Computed values

compound; space group; system; measured; functional; result
Be2(BO3)(OH); Pbca; -; -; r2SCAN+D3; high-frequency relative permittivity 2.56
pyrite-type NiS2; -; -; bulk modulus 109 GPa (vaesite, isothermal, linear P-V fit to 4 GPa, static compression); optB88-vdW; B_0 97 GPa
Ta2NiS5; Cmcm; -; a = 3.415, b = 12.146, c = 15.097 Å (orthorhombic, earlier experimental structure determination, on the paper's own axes); vdW-DF-cx; "a-axis length 3.367 angstrom; unit-cell edge length b 12.205 angstrom; length of lattice vector c 14.995 angstrom"
GdCd4O(BO3)3; Cm; -; -; r²SCAN; calculated minimum direct band gap 2.76 eV
Pb4V2O4(Se2O5)(SeO3)4; Fdd2; -; volume 15.07 Å³/atom (296 K, diffraction); vdW-DF-cx; volume 14.8 A^3/atom
fcc Al; -; -; C44 28.5 GPa (single crystal, 293 K, ultrasonic); BEEF-vdW; "single-crystal elastic constant C33 123 GPa; single-crystal elastic constant C44 37.1 GPa; single-crystal elastic constant C66 37.1 GPa"
YAl2; Fd-3m; -; bulk modulus 80 GPa; PBE+D3; B_0 86 GPa
Mo2BC; Cmcm; -; -; r2SCAN0; volume 10.1 A^3/atom
Pd2TiIn; Fm-3m; -; -; PET-OMat (a learned potential that was trained on PBE), at its own relaxed structure and not DFT's; volume 16.8 A^3/atom
rock-salt CaO; -; -; formation enthalpy -635 kJ/mol (298 K, Kubaschewski thermochemical tables); rev-vdW-DF2; heat of formation -3.19 eV atom⁻¹
ZnWO4; P2/c; -; -; rev-vdW-DF2; "single-crystal elastic constant C33 278 GPa; single-crystal elastic constant C44 65.4 GPa; single-crystal elastic constant C66 25.4 GPa"
rock-salt SrO; -; -; bulk modulus 91 GPa (NaCl type, mean cation polyhedral modulus, equals crystal's by symmetry); BLYP; B_0 81 GPa
Mn3Sn; P63/mmc; -; volume 15.77 Å³/atom (diffraction); OFR2; volume 13.5 A^3/atom
inverse spinel MgFe2O4; Imma; -; MgFe2O4 (spinel, Fd-3m): saturation moment per atom 0.157 μB (0 K); PBEsol; magnetization M 0.04 μB per atom
TaCl3; C2/m; -; -; optB88-vdW; calculated minimum direct band gap 0.33 eV
orthorhombic CrB; -; -; -; revPBE+D3; magnetization M 0.00 μB per atom
spinel ZnGa2O4; Fd-3m; -; -; BLYP; volume 11.1 A^3/atom
double perovskite Sr2YNbO6; -; -; -; HSE06; high-frequency relative permittivity 3.99
Zn3P2S8; P-4n2; -; a = 7.823, c = 9.053 Å (diffraction); r²SCAN; "a-axis length 7.829 angstrom; length of lattice vector c 9.098 angstrom"
Pb2V2O5(SeO3)2; P-1; -; -; r2SCAN+D3; heat of formation -1.71 eV atom⁻¹
tetragonal AgInSe2; -; at the r2SCAN+rVV10 geometry; band gap 1.18 eV; r2SCAN with spin-orbit coupling, by independent particles and with the shift to HSE06's gap, where absorption reaches 1 per μm; calculated opt. band gap 1.00 eV
CaGa2O4; Pna21; -; volume 12.69 Å³/atom (diffraction); PBE0; volume 13.2 A^3/atom
FeSO4; Pnma; -; a = 8.704, b = 6.801, c = 4.787 Å (293 K, diffraction, on the paper's own axes); r2SCAN+D4; "a-axis length 8.701 angstrom; unit-cell edge length b 6.741 angstrom; length of lattice vector c 4.773 angstrom"
Heusler Pd2HfAl; -; -; -; LDA; volume 15.6 A^3/atom